r2SCAN meta-GGA run on Ca8Pt7CF48 (R-3, No. 148), (10-11) slab (remark: perhaps lowered by a distortion) finished: surface energy σ = 0.22 J/m²
HSE06 hybrid DFT run on ordered Sr0.25Ca0.75TiO3 (Pm, No. 6) finished: computed electronic band gap Eg with SOC included = 3.90 eV, mass density = 4.34 g/cm³, formation energy ΔEcp relative to the most competing phases = 10 meV/atom
HSE06 hybrid DFT run on CdSb2O6 (P-31m, No. 162) finished: computed band gap Eg = 3.63 eV [experiment: band gap = 3.48 eV (powder, diffuse reflectance)]
HSE06 hybrid DFT run on CsAgZrTe3 (Cmcm, No. 63) finished: computed minimum direct band gap = 0.26 eV, computed electronic band gap Eg with SOC included = 0.06 eV
r2SCAN meta-GGA run on Mg5NbRh6 (Cmmm) finished: mass density = 7.72 g/cm³, formation energy ΔEcp relative to the most competing phases = -21 meV/atom, atomization energy per atom = 4.56 eV/atom, density of states at the Fermi energy = 0.39 per eV per atom
DD-RSH-CAM run on Ga7BN8 (Cm, No. 8) finished: computed Eg (DD-RSH-CAM) = 3.86 eV
r2SCAN meta-GGA run on Ti5Al2Sn (Fmmm, No. 69), (010) slab finished: surface energy σ = 1.79 J/m²
r2SCAN with independent particles and HSE06's gap, at long wavelengths run on Mg2ZnS3 (Cmc21, No. 36), gap: HSE06, wavelength: 589, thickness: 500 finished: zero-frequency IPA refractive index n(0) = 2.06, static birefringence Δn (IPA) = 0.014
r2SCAN meta-GGA run on CeAuAl3 (I4mm, No. 107) (remark: the magnetic order is undecided) finished: maximum atomic magnetic moment μ_max = 0.96 μB, μ0M = 0.00 T, magnitude of the spin polarization at the Fermi level = 0.00 %, ferromagnetic stabilization energy relative to the lowest competing magnetic order = -1 meV per magnetic atom [experiment: ordered moment = 1.05 μB (for Ce, at 0.3 K, by neutron diffraction, on a powder)]
r2SCAN+rVV10, for its lowest face run on Pt4Cu3 (R-3m, No. 166) finished: surface energy γ = 1.46 J/m², work function = 5.77 eV
r2SCAN meta-GGA run on ZrTiN (Pmmn, No. 59), Li interstitial defect finished: interstitial lithium binding energy = -2.73 eV, insertion voltage V_ins (one Li atom added) = -2.73 V, volume occupied by a single inserted Li atom = 12.8 Å³, net spin moment change of the simulation cell after inserting one lithium atom = 0.00 μB
r2SCAN+U run on SrSc7Cr8Te8O48 (P-1, No. 2) (remark: the magnetic order is undecided) finished: magnetic moment per atom = 0.00 Bohr magnetons per atom
RPBE run on AgMg3O4 (Pm-3m, No. 221), (100) slab (remark: on the MgO side of (100), nearest to Mg and O) finished: dissociative chemisorption energy of H2O with fragments on neighbouring sites at the RPBE level = -0.34 eV
r2SCAN+rVV10 run on ScSn3 (Pm-3m, No. 221) finished: bulk elastic modulus = 68 GPa
r2SCAN meta-GGA run on CaHg3Sn (I4mm, No. 107), (103) slab (remark: perhaps lowered by a distortion) finished: surface energy σ = 0.31 J/m²
a symmetry test for polarity (on r2SCAN's structure) run on rhombohedral double perovskite Ba2BiSbO6 finished: ideal switching field = 0 MV/cm
HSE06 hybrid DFT run on BaHf4N6 (Cmcm, No. 63) finished: magnetic moment per atom = 0.00 Bohr magnetons per atom
the study of a defect in DD-RSH-CAM (with r2SCAN's lattice and size correction) run on antifluorite dimagnesium carbide, P interstitial defect finished: donor ionisation energy EC − ED calculated with DD-RSH-CAM = 0.37 eV, deepest defect level from the nearest band edge (DD-RSH-CAM) = 0.37 eV
r2SCAN+rVV10 run on Cu2GaTe3 (Cc, No. 9), (13-3) slab finished: surface energy σ = 0.56 J/m²
r2SCAN meta-GGA run on Zr5Bi (Cmmm, No. 65) finished: mass density = 7.89 g/cm³, formation energy ΔEcp relative to the most competing phases = 54 meV/atom, atomization energy per atom = 5.28 eV/atom, density of states at the Fermi energy = 0.99 per eV per atom
PET-MAD, on structures that it relaxed and DFT didn't run on Ti3Ta2C4 (C2/m), (31-2) surface (remark: on (31−2), next to Ta and Ti) finished: dissociation barrier of adsorbed CO (MLIP, on MLIP-relaxed structures) = 0.98 eV, MLIP transition-state energy for CO dissociation on MLIP-relaxed structures = -2.03 eV, MLIP energy of adjacent coadsorbed CO fragments (MLIP-relaxed structures) = -2.04 eV
HSE06 hybrid DFT run on beta-LiAsSe2 finished: computed minimum direct band gap = 1.08 eV, computed electronic band gap Eg with SOC included = 0.88 eV [experiment: band gap = 1.06 eV (powder), band gap = 1.11 eV (powder)]
G0W0@r2SCAN run on orthorhombic stannous tungstate, start: r²SCAN finished: minimum direct G0W0 band gap (r2SCAN starting point) = 2.95 eV, offset of the smallest direct gap above the band gap in G0W0 starting from r2SCAN = 0.02 eV [experiment: SnWO4 (β, P213): optical gap = 2.91 eV (powder, microcubes)]
HSE06 hybrid DFT run on SnGe3O8 (Immm) finished: HSE06 Fermi surface complexity factor for electrons = 1, smallest principal electron effective mass (HSE06) = 0.22 m₀, HSE06 electron effective mass along the heaviest direction = 0.30 m₀, assured electron complexity factor (HSE06) = 1, assured conduction-band density of states effective mass at the HSE06 level = 0.26 m₀, HSE06 minimum same-k energy spacing from the lowest conduction band to the next near the conduction band minimum (up to 5 eV) = 3.11 eV